Simulation summary

- ordered Cd0.75Mg0.25S0.25Te0.75 (No. 160): r2SCAN computed direct band gap 0.943 eV
- HfTi2CuAu2Al3 (No. 38): optB88-vdW formation energy per atom -0.4 eV/atom
- SnGe9Si2 (No. 156): r2SCAN formation energy per atom 0.1 eV/atom
- α-PbO2-type tin dioxide: r2SCAN (remark: without LO-TO splitting) maximum zone-center phonon frequency (no LO-TO splitting) 744 cm⁻¹; vs measured: SnO2 (rutile (cassiterite), P42/mnm): highest zone-centre phonon = 773 cm⁻¹ (Raman)
- ScHf5 (No. 189): r2SCAN lattice parameter a 5.567 Å, c 5.038 Å, mass per unit volume 11.51 g cm⁻³, mean NN distance 3.124 Å
- SrPd4O8 (No. 166): r2SCAN+rVV10 V/N 15 Å³ per atom
- La2Se2HF (No. 187): LDA one-third of the trace of the high-frequency dielectric tensor 7.300, polarization-averaged long-wavelength refractive index 2.702, Δn (ne − no) 0.023
- Ta2AuSi (No. 123): PBEsol (remark: doubtful: the cell is unstable against strain in DFT) elastic stiffness coefficient c11 307.6 GPa, elastic stiffness coefficient c12 159.7 GPa, elastic stiffness coefficient c13 164.5 GPa, elastic stiffness coefficient c33 316.9 GPa, elastic stiffness coefficient c44 104.1 GPa
- Ti4Zn (I4/mmm), +2.4% biaxial strain in the (100) plane, other dimensions held: AM05 electronic density of states near the Fermi level (within about 0.2 eV) 1.250 states/eV per atom, E_strained − E_unstrained 15.51 meV per atom, mean in-plane stress σ∥ (positive = tensile) 6.016 GPa
- ZrV5N6 (No. 164), on the lattice of ZrTi5N6: HSE06 electronic density of states near the Fermi level (within about 0.4 eV) 0.605 states/eV per atom
- Mn4Al3Si (No. 123), +0.75% biaxial strain in the (001) plane: PBEsol (remark: without LO-TO splitting) maximum zone-center phonon frequency (no LO-TO splitting) 362 cm⁻¹
- L12 Pt3Cd, -0.8% biaxial strain in the (001) plane: HSE06 electronic density of states near the Fermi level (within about 0.2 eV) 0.721 states/eV per atom, average band velocity magnitude at EF 5.394 10⁵ m/s, E_strained − E_unstrained 1.292 meV per atom, mean in-plane stress σ∥ (positive = tensile) -1.524 GPa